Computed values

PtAuAg2 (R-3m), +2.4% [0001] uniaxial strain
functional: EAM (force field)
volume: 16 Å^3/atom

Au2CuSn (Fm-3m), P = 4 GPa
functional: r²SCAN
volume: 17 Å^3/atom

Te2Se (P63mc)
functional: r2SCAN+D3(BJ)
volume: 30 Å^3/atom

C31H19N3 (Cc), P = 1.5 GPa
functional: rVV10
volume: 9 Å^3/atom
observed: C31H19N3 (Cc) at ambient pressure: volume = 10.31 Å³/atom (102 K, diffraction)

Zr2MoGe6 (C222)
functional: BLYP
volume: 19 Å^3/atom

SiGe (P63mc)
functional: r²SCAN
volume: 21 Å^3/atom

NaBaLaBr6 (P3), ε_biax = -0.5% in the (0001) plane
functional: HSE06
volume: 31 Å^3/atom

PbGe2Se2Te (P3m1)
functional: r2SCAN0
volume: 27 Å^3/atom

FeNi2Ga (P4/mmm), P = 2.5 GPa
functional: PBEsol
volume: 11 Å^3/atom

HgZn4S2Te3 (Cm), ε_biax = -2.25% in the (001) plane
functional: Stillinger-Weber (force field)
volume: 25 Å^3/atom

CaAgAsS4 (I-4)
functional: HSE06
volume: 28 Å^3/atom

FrCs3H4O4 (Cm)
functional: PBEsol
volume: 18 Å^3/atom

ordered Sn1.5Si1.5N4 (C2)
functional: HSE06
volume: 12 Å^3/atom

V4Cr (R-3m), -3% [0001] uniaxial strain
functional: r²SCAN
volume: 13 Å^3/atom

FeNi (Pm-3m)
functional: SevenNet-l3i5 (machine-learned potential)
volume: 11 Å^3/atom
observed: FeNi (P4/mmm): volume = 11.49 Å³/atom (diffraction)

rock-salt RbCl
functional: vdW-DF2
volume: 36 Å^3/atom
observed: volume = 35.60 Å³/atom (diffraction)

RbBe4As3 (P4/mmm)
functional: r²SCAN
volume: 18 Å^3/atom

B6P2AsSb3 (P3m1)
functional: PBEsol
volume: 15 Å^3/atom

BaGe3O4 (P-62c)
functional: PBEsol
volume: 16 Å^3/atom

ZrTa2Fe3 (P4/mmm), ε_biax = +1.2% in the (001) plane
functional: AM05
volume: 14 Å^3/atom

Pt3ZrTeSe7 (P3m1)
functional: rev-vdW-DF2
volume: 22 Å^3/atom

AgAuSn (F-43m)
functional: AM05
volume: 22 Å^3/atom

CdSn4Se5 (I4/m), P = 1.5 GPa
functional: N12
volume: 25 Å^3/atom

VSi3C4 (R3m)
functional: PBEsol
volume: 11 Å^3/atom